Simulation summary

tetragonal FeTc₃Cs₂As₄ (space group P4/nmm, tetragonal) was studied in DFT (r2SCAN), where its average volume per atom equals 24 Å^3/atom.
Within DFT (r2SCAN), 4H-barium ruthenium trioxide is found to have an average volume per atom of 14 Å^3/atom. Experimentally, BaRuO3 (R-3m) has a volume of 13.78 Å³/atom (diffraction).